Computed values

monoclinic Cd1 Hg1 Te4 Zn2 in Pm by SevenNet-l3i5+D3(BJ) (machine-learned potential) → atomic volume 31 A^3/atom
triclinic Br2 I2 Na2 Zn1 in P1 by DFT-HSE06 → atomic volume 39 A^3/atom
La6IrO12 in R-3, +3% biaxial strain in the (0001) plane, other dimensions held by DFT-r2SCAN → average nearest-neighbor distance ⟨dNN⟩ 2.233 Å, distance from lanthanum to the closest atom in its first coordination shell 2.378 Å, largest La–ligand distance in the first coordination shell 2.884 Å
monoclinic Pb5 Sr1 Te6 in C2/m, -3% biaxial strain in the (001) plane by DFT-HSE06 → calculated bandgap 1.3 eV
hexagonal Ga1 Pt2 Si1 Zn4 in P6̄m2 by PET-OMAD-S (machine-learned potential) → atomic volume 15 A^3/atom
tetragonal Cd2 Mg3 Te5 in I4̄m2 by SCAN+rVV10 → electron effective mass 0.15 m₀
orthorhombic barium magnesium fluoride in Cmcm, +3% uniaxial strain along [010], other dimensions held by DFT-r2SCAN → calculated bandgap 7.9 eV; vs measured: unstrained BaMgF4 (Cmc21): optical gap 9.5 eV (absorption onset from transmission and excitation spectra)
trigonal Al3 Ni2 Pt1 in P3m1, -0.5% biaxial strain in the (10-10) plane by DFT-PBEsol → atomic volume 13 A^3/atom
Na2InAlSe4 in I-4 by WC → incompressibility 25 GPa
monoclinic As1 Bi1 P4 Sc6 in C2/m by MACE-MPA-0 (machine-learned potential) → ΔEf -1.3 eV per atom
NaPbSeF in P4/nmm by DD-r2SCANH → calculated minimum direct band gap 2.867 eV
NaLaTi2O6 in P4/mmm by DFT-r2SCAN → D_calc 5.019 g/cm³, average nearest-neighbor distance ⟨dNN⟩ 2.084 Å, a 3.866 Å, unit-cell edge length c 7.827 Å, average Ti-site bond length (6 nearest neighbors) 1.948 Å